spinel zinc indate, +2.4% strain along the [001] axis, no transverse cell relaxation | DFT-PBE | strain energy 4.144 meV/atom | tension-positive uniaxial stress 4.455 GPa
KCd<sub>4</sub>La (space group F-43m, #216) | DFT-PBEsol | formation energy per atom -0.12 eV atom⁻¹
LaBiAl<sub>2</sub>O<sub>6</sub> (space group I-42m, #121) | MACE-MPA-0 (machine-learned potential) (remark: without LO-TO splitting) | highest-frequency Γ mode without LO–TO splitting 711 cm-1
strontium molybdenum trioxide (space group Pm-3m, #221), under 20 GPa | DFT (r2SCAN) | electronic density of states near the Fermi level (within about 0.2 eV) 0.317 states/eV per atom
otavite (cadmium(II) carbonate) (space group R-3c, #167) | DFT (LDA) | average volume per atom 11.1 A^3/atom; vs measured: volume = 11.39 Å³/atom (diffraction)
KZnAs (space group P6<sub>3</sub>/mmc, #194) | revPBE | computed lowest direct band-gap energy E<sub>dir</sub> 0.551 eV
GaAl<sub>3</sub>N<sub>4</sub> (space group P-43m, #215), +0.8% (001) biaxial strain | DFT-PBEsol | directional harmonic mean hole mass ⟨1/m<sub>h</sub>*⟩⁻¹ 0.623 m_e | strain energy 1.068 meV/atom | mean biaxial stress (tension positive) 2.079 GPa
Li<sub>3</sub>SrGaTe<sub>4</sub> (space group P-43m, #215) | hybrid DFT (HSE06) | computed band-gap energy 1.68 eV
PtPdNi<sub>2</sub>Si<sub>4</sub> (space group Pm, #6) | DFT-PBE | average volume per atom 13.8 A^3/atom
Hf<sub>2</sub>N<sub>2</sub>S (space group P-3m1, #164) | WC | conduction-band effective mass 0.43 m_e
PbCdSeTe (space group R3m, #160), +0.8% [0001] uniaxial strain | DFT (r2SCAN) | computed lowest direct band-gap energy E<sub>dir</sub> 1.197 eV
tetrairon mononitride (space group Pm-3m, #221), +1% [001] uniaxial strain | DFT-PBEsol (remark: doubtful) | average distance from each atom to its closest neighbor 2.003 Å | shortest Fe–X distance (X in the first shell) 1.845 Å | longest Fe bond length in the first coordination shell 2.626 Å
face-centered cubic platinum, -0.5% (001) biaxial strain | GFN1-xTB (tight binding) | average volume per atom 17.3 A^3/atom; vs measured: unstrained Pt (Fm-3m): volume = 15.09 Å³/atom (diffraction)
manganese germanium nitride (space group P3m1, #156), +2% biaxial strain parallel to (0001), zero out-of-plane strain | DFT-PBE (remark: not the ground state) | average distance from each atom to its closest neighbor 1.929 Å | shortest N–X distance (X in the first shell) 1.902 Å | longest N bond length in the first coordination shell 2.167 Å
γ-GaSe (space group R3m), +2% biaxial strain in the (0001) plane | PBE+D3(BJ) | average volume per atom 25.2 A^3/atom; vs measured: unstrained GaSe (P63/mmc): volume = 24.13 Å³/atom (diffraction)
Cd<sub>5</sub>Se<sub>3</sub>Te<sub>2</sub> (space group Imm2, #44) | DFT-PBE | average volume per atom 32.2 A^3/atom
YScBN3 (space group Imm2) | DFT-PBEsol | conduction-band effective mass 0.44 m_e
NiWS3Se (space group P3m1), at 3 GPa | DFT (LDA) | electronic density of states near the Fermi level (within about 0.2 eV) 0.434 states/eV per atom
Zn3Ga2O6 (space group R3m) | DFT-PBE | directional harmonic mean hole mass ⟨1/m<sub>h</sub>*⟩⁻¹ 1.035 m_e
YAgO<sub>3</sub> (space group P6<sub>3</sub>cm, #185), under 8 GPa | PET-OMat-S (machine-learned potential) | average volume per atom 13.3 A^3/atom
4H-copper (space group P6<sub>3</sub>/mmc, #194) | DFT-PBEsol | density 9.290 g/cc | average distance from each atom to its closest neighbor 2.521 Å | lattice parameter a 2.526 Å | c 8.223 Å | average distance from the Cu site to its 12 nearest neighbors 2.523 Å; vs measured: Cu (cubic, Fm-3m): density = 8.96 g/cm³ (298 K)
Si<sub>2</sub>CGe (space group Pm, #6), +2.4% [001] uniaxial strain | DFT (r2SCAN) | electronic density of states near the Fermi level (within about 0.2 eV) 0.094 states/eV per atom
Hf<sub>3</sub>Al<sub>3</sub>C<sub>5</sub> (space group P6<sub>3</sub>/mmc, #194) | rev-vdW-DF2 | electronic density of states near the Fermi level (within about 0.4 eV) 0.083 states/eV per atom
Ge<sub>5</sub>Sn (space group P3m1, #156) | optB86b-vdW | electronic density of states near the Fermi level (within about 0.2 eV) 0.053 states/eV per atom